First-principles data

- Zn3WN4 (Pmn21): HSE06 hybrid DFT net magnetic moment μ 0.00 Bohr magnetons per atom
- Be$_2$Ge$_2$Sb$_3$P (C2, #5): r²SCAN+rVV10 formation energy -0.04 eV per atom
- Mn2CoSn3 (Cmmm): DFT (PBEsol) average current spin polarisation with electron–phonon scattering alone 77 %, largest phonon-limited transport spin polarisation along any direction 88 %, magnitude of the average transport spin polarization (electron–phonon scattering only) 77 %, phonon-limited resistivity along the most conductive direction at 300 K 6.32 μΩ·cm
- Er$_2$Te$_4$O$_{11}$ (C2/c, #15), temperature: 300: HSE06 hybrid DFT c-axis lattice thermal conductivity at 300 K from the Boltzmann transport equation with HSE06 1.76 W/(m·K)
- Ba2SrTeO6 (R-3): HSE06, on the structure from r²SCANh optical dielectric constant ε$_∞$ calculated with HSE06 3.49
- HfCs$_2$Te$_3$ (C2/c, #15): r2SCAN meta-GGA shear elastic modulus 6 GPa, elastic modulus 15 GPa
- γ-lithium metaborate: HSE06 hybrid DFT theoretical minimum direct band gap 9.30 eV, density 2.91 g/cm^3, decomposition energy (negative if stable) -19 meV/atom; vs observed: LiBO2 (P21/c): optical gap = 7.56 eV (vacuum-UV transmission cutoff), density = 2.18 g/cm³
- Al$_2$YErO$_6$ (Pmc2$_1$, #26): HSE06 hybrid DFT (remark: 4f levels left out) theoretical minimum direct band gap 7.58 eV
- pyrochlore Y2Hf2O7 (Fd-3m): r²SCAN+rVV10 formation energy -3.89 eV per atom
- RbBa2Ta3O10 (P4/mmm): r2SCAN meta-GGA atomic volume 15.4 Å³/atom
- Pd$_{10}$Mg$_5$Si$_{16}$ (F$\bar{4}$3m, #216): r2SCAN meta-GGA formation energy -0.45 eV per atom
- CuMg2GaSe4 (I-42m): AMSET without the carriers' screening of phonons (r²SCAN's bands fitted to HSE06's, with spin-orbit coupling) n-type carrier mobility at 600 K computed with AMSET 123 cm2/V·s, maximum n-type power factor at 600 K (AMSET) 4.6 μW/(cm K²), Seebeck coefficient calculated with AMSET at 600 K and an electron concentration of 10¹⁹ cm⁻³ -179 uV/K, maximum figure of merit zT under electron doping at 600 K using an assumed lattice thermal conductivity 0.23, μ$_e$ (AMSET, 600 K, second-best axis) 123 cm2/V·s, Fröhlich scattering rate for electrons in the pristine material at 600 K 70.1 per ps
- CuDyGe (P6$_3$mc, #186): r2SCAN meta-GGA atomic volume 18.7 Å³/atom
- SnMgAg$_2$S$_4$ (P$\bar{4}$2m, #111): DD-RSH-CAM with spin-orbit coupling theoretical E$_g$^dir − E$_g$ (DD-RSH-CAM) 0.00 eV
- beta-silver gallium oxide: HSE06 hybrid DFT atomic volume 13.8 Å³/atom; vs observed: volume = 13.59 Å³/atom (293 K, diffraction)
- GaCoTi (P$\bar{6}$2m, #189): r2SCAN meta-GGA formation energy -0.47 eV per atom
- Zn5Te4S (Imm2), temperature: 900, bands: hse06, doping: 19: Boltzmann transport with scattering in proportion to the density of states (r²SCAN's bands fitted to HSE06's, with spin-orbit coupling) thermoelectric power for 10¹⁹ electrons/cm³ at 900 K in the DOS scattering model -151 uV/K, p-type Seebeck coefficient S (10¹⁹ cm⁻³, 900 K, DOS-proportional scattering) 321 uV/K
- CdLu$_2$S$_4$ thiospinel: HSE06 hybrid DFT theoretical band gap 2.15 eV; vs observed: band gap = 2.5 eV (powder, 300 K, optical)
- LiLa2TaO6 (P21/c): Boltzmann equation in the hybrid HSE06 proportion of lattice thermal conductivity due to interband phonon tunnelling at 300 K (Boltzmann transport, HSE06) 29.75 %, maximum-to-minimum directional phonon thermal conductivity ratio at 300 K from HSE06 1.31, smallest eigenvalue of the HSE06 κ$_l$ tensor at 300 K 1.52 W/(m·K), average frequency-normalised phonon broadening at 300 K at the HSE06 level 6.5 %, direction-averaged lattice thermal conductivity κ$_{lat}$ at 300 K from the HSE06 phonon BTE 1.78 W/(m·K)
- BaAu4Cd4 (P42/nmc): Meep, on r²SCAN wire-grid extinction ratio (ER) at λ = 248 nm 14.8 dB, wire-grid transmittance T at λ = 248 nm 39 %
- VFe3Al2 (P-3m1), (10-11) surface: r2SCAN meta-GGA γ$_{surf}$ 2.30 J/m2
- NaGaTe2 (I4/mcm): r²SCANh, of the electrons alone, at long wavelengths birefringence δ 0.430, n 2.740
- NaZnSb (P4/nmm): r2SCAN meta-GGA density 4.80 g/cm^3, decomposition energy (negative if stable) 9 meV/atom, cohesive energy 2.11 eV per atom, density of states at the Fermi energy 0.08 per eV per atom
- Zn$_3$Ho$_2$Ca (P4/mmm, #123): r2SCAN meta-GGA bulk modulus K 55 GPa
- CaCdPb (P-62m), (10-10) surface: r2SCAN meta-GGA γ$_{surf}$ 0.75 J/m2
- AuGeTe (P213), start: r²SCAN: G0W0 from r²SCAN G0W0 electron lifetime at 2 eV 8.1 fs, hot-electron inelastic mean free path at 2 eV calculated with G0W0 3.1 nm, quasihole lifetime at 2 eV from one-shot GW 6.6 fs, inelastic mean free path (IMFP) of 2 eV holes from G₀W₀ 3.1 nm, hot-electron inelastic mean free path at 5 eV calculated with G0W0 1.23 nm
- Sn$_2$CuZr (P4/nmm, #129), (102)-oriented surface: r2SCAN meta-GGA E$_{vac}$ − E$_F$ 4.51 eV
- Al$_2$Co$_3$Fe (P$\bar{3}$m1, #164), (01$\bar{1}$2)-oriented surface: r²SCAN+rVV10 γ$_{surf}$ 2.68 J/m2
- PbZrO$_3$ (lead zirconate) (Amm2, #38): a fit to the RPA's screening (on r²SCAN's bands) range-separation parameter 1.36 Å⁻¹
- hexagonal GaInO$_3$ (P6$_3$/mmc, #194): B3LYP low-frequency dielectric constant 12.4
- Al$_2$Ag$_{10}$La (C2/m, #12), spin-restricted: r2SCAN meta-GGA formation energy -0.16 eV per atom
- Sb$_2$S$_3$ (antimony trisulfide) (P2$_1$/c, #14): r²SCAN+rVV10 shear elastic modulus 14 GPa, elastic modulus 34 GPa